Hf5Se (C2/m), on the lattice of Hf5Te | r²SCAN | density of states within about 0.2 eV of the Fermi level: 0.843 states/eV per atom
IrCu2Al3 (P-3m1) | BLYP | density of states within about 0.2 eV of the Fermi level: 0.280 states/eV per atom
ZrRuRhGa (F-43m) | HSEsol | density of states within about 0.2 eV of the Fermi level: 0.038 states/eV per atom | shear modulus (Hill average): 118.3 GPa | Young's modulus (Hill average): 302.3 GPa | elastic constant C11: 382.4 GPa | elastic constant C12: 148.6 GPa | elastic constant C44: 119.3 GPa
Zr2Ga (I4/mmm) | N12 | density of states within about 0.2 eV of the Fermi level: 0.939 states/eV per atom | mean Fermi velocity: 3.450 10⁵ m/s
MnOsAl (P4/nmm), +2% uniaxial strain along [100], other dimensions held | HSE | density of states within about 0.2 eV of the Fermi level: 0.454 states/eV per atom | energy relative to the unstrained cell: 6.079 meV/atom | uniaxial stress, positive in tension: 7.819 GPa
Mn2FeIn (F-43m) | HSE (remark: not the ground state) | density of states within about 0.2 eV of the Fermi level: 0.350 states/eV per atom | spin polarisation near the Fermi level: -42.22 % | largest spin moment on one atom: 4.419 μB
TiV2MoSe6 (R3) | r²SCAN (remark: doubtful) | density of states within about 0.2 eV of the Fermi level: 0.510 states/eV per atom | spin polarisation near the Fermi level: 67.43 % | largest spin moment on one atom: 2.119 μB
SrAgLiGe2 (I-4m2), on the lattice of SrAgCuGe2 | r²SCAN | density of states within about 0.2 eV of the Fermi level: 0.332 states/eV per atom
Pd5Ga (P-62m) | WC (remark: doubtful) | density of states within about 0.2 eV of the Fermi level: 0.860 states/eV per atom
Mo5Pt (Cmmm), on the lattice of V5Pt | HISS | density of states within about 0.2 eV of the Fermi level: 0.676 states/eV per atom
full-Heusler MnCo2Ge, -0.8% uniaxial strain along [111] | WC | density of states within about 0.2 eV of the Fermi level: 0.324 states/eV per atom | mean Fermi velocity: 4.989 10⁵ m/s | spin polarisation near the Fermi level: 98.18 % | largest spin moment on one atom: 2.917 μB [measured: unstrained MnCo2Ge (Fm-3m): ordered moment 3.25 μB (for Mn, XMCD)]
SrMgSi3 (I-4m2) | BEEF-vdW | density of states within about 0.2 eV of the Fermi level: 0.302 states/eV per atom
Zr3TiP2Te4 (Pm), on the lattice of Zr3TiP2Se4 | r2SCAN+rVV10 | density of states within about 0.2 eV of the Fermi level: 0.400 states/eV per atom
Nb3N (P-6m2), on the lattice of Re3N | HISS | density of states within about 0.2 eV of the Fermi level: 0.575 states/eV per atom | mean Fermi velocity: 4.629 10⁵ m/s
Ag2CuGeS4 (I-4) | r2SCAN+SOC | density of states within about 0.2 eV of the Fermi level: 0.724 states/eV per atom
HfGe2 (Cmcm) | optB86b-vdW | density of states within about 0.2 eV of the Fermi level: 0.281 states/eV per atom
Hf2GaO (P63/mmc) | LAK | density of states within about 0.2 eV of the Fermi level: 0.519 states/eV per atom
Sr3YO (Pm-3m) | r²SCAN | density of states within about 0.2 eV of the Fermi level: 1.159 states/eV per atom
Sc2Y (P6/mmm) | HISS | density of states within about 0.2 eV of the Fermi level: 1.240 states/eV per atom | mean Fermi velocity: 2.801 10⁵ m/s
rock-salt TiC (Fm-3m), +1.5% uniaxial strain along [110], other dimensions held | TPSS | density of states within about 0.2 eV of the Fermi level: 0.149 states/eV per atom | energy relative to the unstrained cell: 2.578 meV/atom | uniaxial stress, positive in tension: 7.112 GPa
HfCu2Zn (Fm-3m) | GGA-PBEsol | density of states within about 0.2 eV of the Fermi level: 0.324 states/eV per atom | mean Fermi velocity: 6.113 10⁵ m/s | shear modulus (Hill average): 47.33 GPa | Young's modulus (Hill average): 128.2 GPa | elastic constant C11: 178.1 GPa | elastic constant C12: 129.9 GPa
Sc2AlIn (Fm-3m), on the lattice of Sc2ZnIn | GGA-PBEsol | density of states within about 0.2 eV of the Fermi level: 0.485 states/eV per atom | mean Fermi velocity: 2.783 10⁵ m/s
Ta4N2PAs (P-6m2), on the lattice of V4N2PAs | HSE | density of states within about 0.2 eV of the Fermi level: 0.355 states/eV per atom
TaPt2S3Se3 (P3m1), -0.8% uniaxial strain along [1-100] | LDA | density of states within about 0.2 eV of the Fermi level: 0.258 states/eV per atom
Ag8Al (I4/mmm), -1.5% biaxial strain in the (110) plane | HISS | density of states within about 0.2 eV of the Fermi level: 0.225 states/eV per atom | energy relative to the unstrained cell: 2.482 meV/atom | mean in-plane stress, positive in tension: -1.532 GPa
SnPb2CGe2 (I-4m2) | LDA | density of states within about 0.2 eV of the Fermi level: 0.294 states/eV per atom
Mg2ScSn (P4/mmm) | GGA-PBEsol | density of states within about 0.2 eV of the Fermi level: 0.375 states/eV per atom | mean Fermi velocity: 6.392 10⁵ m/s | shear modulus (Hill average): 44.83 GPa | Young's modulus (Hill average): 107.8 GPa | elastic constant C11: 109.8 GPa | elastic constant C12: 50.67 GPa
Sr2PdAl2Ga (P-6m2) | LDA | density of states within about 0.2 eV of the Fermi level: 0.690 states/eV per atom
WMoNiAl (F-43m) | r²SCAN (remark: doubtful: a missing or small moment may come from starting with too little spin, or none) | density of states within about 0.2 eV of the Fermi level: 0.778 states/eV per atom | mean Fermi velocity: 3.245 10⁵ m/s
WVSi2 (P-6m2) | HSE | density of states within about 0.2 eV of the Fermi level: 0.488 states/eV per atom | mean Fermi velocity: 4.195 10⁵ m/s
Ti3RhAl3Sn2 (P-62m), on the lattice of Sc3RhAl3Sn2 | r2SCAN+D3(BJ) | density of states within about 0.2 eV of the Fermi level: 0.600 states/eV per atom | spin polarisation near the Fermi level: 44.48 % | largest spin moment on one atom: 0.808 μB
Ru3GeSi2 (P4/mmm) | HSE | density of states within about 0.2 eV of the Fermi level: 0.119 states/eV per atom